Calculated properties

formula, space group, case, expt., functional, remark, result
Sr2Fe2OS2F2, I4/mmm, -, "volume 16.32 Å³/atom (293 K, diffraction)", vdW-DF-C09, -, volume 15.5 Å³/atom
alpha-LiGaO2, -, uniaxial strain ε = -0.5% along [0001], unstrained LiGaO2 (Pna21): volume 10.75 Å³/atom (diffraction), PW91, -, volume 9.3 Å³/atom
CrNbS4, Cmmm, no spin, -, PBEsol, -, lattice constant a 8.126 Å; lattice constant b 8.138 Å; lattice constant c 3.192 Å; density 4.298 g/cm³; mean distance to the nearest neighbour 2.290 Å
platinum cobalt nickel silicide PtCo2NiSi8, C2/m, -, -, LDA, doubtful: it includes the strain energy of another functional's geometry, formation energy -0.56 eV/atom
GaVS2Se2, P-6m2, -, -, PBE+D3(BJ), -, net magnetic moment 0.22 μB/atom
CaPb2, P63/mmc, "-3% biaxial strain in the (0001) plane, other dimensions held", -, r2SCAN+SOC, -, "density of states within about 0.2 eV of the Fermi level 0.404 states/eV per atom; energy relative to the unstrained cell 21.93 meV/atom; mean in-plane stress, positive in tension -3.792 GPa"
Li2CdSnGa2 intermetallic, R3m, -, -, MACE-MPA-0 (machine-learned potential), -, volume 21.6 Å³/atom
tantalum platinum selenide TaPtSe4, C2/m, at a pressure of 3 GPa, -, PBE+D3(BJ), -, lattice constant a 12.69 Å; lattice constant b 3.576 Å; lattice constant c 6.158 Å; density 9.394 g/cm³; mean distance to the nearest neighbour 2.546 Å; shortest distance from Ta to its first shell of neighbours 2.562 Å
lead oxide PbO, -, nanosheet, -, PBEsol, -, electron affinity 2.05 eV
magnesium zinc oxide MgZn3O4, P3m1, "biaxial ε∥ = -1%, (0001) plane", -, PBEsol, -, volume 11.7 Å³/atom
tantalum tungsten nitride TaW3N4, Amm2, "biaxial ε∥ = +2%, (001) plane", -, BLYP, -, calculated band gap 0.00 eV
Mn3Fe3Sn2, P-6m2, -1.5% biaxial strain in the (0001) plane, -, AM05, -, density of states within about 0.2 eV of the Fermi level 0.962 states/eV per atom; spin polarisation near the Fermi level 9.51 %; largest spin moment on one atom 2.048 μB
half-Heusler MnPdSb, F-43m, spins ferromagnetic, "MnPdSb (C1b, F-43m): saturation moment per atom 1.32 μB", LDA, -, net magnetic moment 1.34 μB/atom
silver praseodymium hydride AgPrH2, P-3m1, at a pressure of 1.5 GPa, -, PBEsol, -, density 5.889 g/cm³; mean distance to the nearest neighbour 2.350 Å; mean distance from the Ag site to its 6 nearest neighbours 3.366 Å
Pb2TeS, P4/mmm, -, -, MACE-MPA-0 (machine-learned potential), -, volume 31.8 Å³/atom
In4PAs3, R3m, uniaxial strain ε = -2.4% along [11-20], -, GFN1-xTB (tight binding), -, "energy relative to the unstrained cell 2.421 meV/atom; uniaxial stress, positive in tension -1.175 GPa"
Sn2Si3Ge5, I-4m2, "biaxial ε∥ = -2.4%, (001) plane", -, PBEsol, doubtful, energy relative to the unstrained cell 11.09 meV/atom
YHg, R-3m, -, YHg (Pm-3m): volume 24.96 Å³/atom (diffraction), LDA, -, volume 25.8 Å³/atom
RhCo3 intermetallic, Pm-3m, -, -, revPBE, doubtful: it includes the strain energy of another functional's geometry, formation energy 0.04 eV/atom
SnGe4Si, P3m1, -, -, PBE, without LO-TO splitting, highest zone-center phonon frequency 365 cm-1
μ-phase Ta7Fe6, -, -, -, PBE, -, net magnetic moment 0.55 μB/atom
SnS2, -, "sheet, +4% uniaxial strain along a shortest lattice vector", -, PBE, -, electron affinity 5.52 eV
TaNb3 intermetallic, Pm-3n, -, -, PBEsol, -, lowest optical phonon at the zone centre (negative if imaginary) 69.61 cm⁻¹
cesium molybdenum mercury fluoride Cs2MoHgF6, Fm-3m, -, -, PBE, -, formation energy -2.37 eV/atom